Q: What does SOGGA11 give for CuAuPd (I4mm) (remark: doubtful: it relaxed to a cell whose proportions differ from the given one's by over 8%)?
A: The average volume per atom is 15 Å^3/atom.

Q: What does SevenNet-l3i5+D3(BJ) (machine-learned potential) give for tetragonal YOF (P4/nmm)?
A: The average volume per atom is 14 Å^3/atom.
Experiment gives YOF (R-3m) a volume of 13.10 Å³/atom (diffraction).

Q: What does r²SCAN-L give for Au$_3$NbTa (Cmcm)?
A: The E$_f$ is 0.0 eV/atom.

Task: estimate the rMS-RPBEl result for AlInTlAgF$_6$ (F$\bar{4}$3m).
Answer: E$_f$ -2.1 eV/atom

Q: What does PET-OMat-S (machine-learned potential) give for V4GaSiC2 (P-6m2)?
A: The average volume per atom is 12 Å^3/atom.

Q: What does HSE06 hybrid DFT give for HfTe (P$\bar{6}$m2) (at 2 GPa)?
A: The calculated bandgap energy is 0.0 eV.

Q: What does r²SCAN+D3(BJ)+SOC give for W$_3$TaTi$_2$ (P3m1)?
A: The average volume per atom is 16 Å^3/atom.

Q: What does r2SCAN meta-GGA give for InCd$_2$KTe$_2$Se$_2$ (Fmm2) (remark: doubtful: the cell and its end members may not have kept one structure)?
A: The excess enthalpy over a mechanical mixture of I$\bar{4}$2m KCd$_2$InSe$_4$ and I$\bar{4}$2m KCd$_2$InTe$_4$ is -7.242 meV per atom.

Q: What does r2SCAN meta-GGA give for Sc$_2$O$_2$S (P$\bar{3}$m1)?
A: The calculated bandgap energy is 2.4 eV.

Q: What does rVV10 give for NbSnHf$_2$Se$_8$ (P3m1)?
A: The average volume per atom is 25 Å^3/atom.

Q: What does AM05 give for Co4GaAl2Sn (Pmmm)?
A: The DOS near E$_F$ (about ±0.4 eV) is 0.591 states/eV per atom, the spin polarization near the Fermi level is 11.59 % and the largest atomic spin magnetic moment is 0.577 Bohr magnetons.

Q: What does vdW-DF-C09 give for IrTi (Cmmm) (biaxially strained by +1.5% in the (001) plane)?
A: The average volume per atom is 15 Å^3/atom.
In experiments on unstrained IrTi (P4/mmm), the volume is 15.21 Å³/atom (diffraction).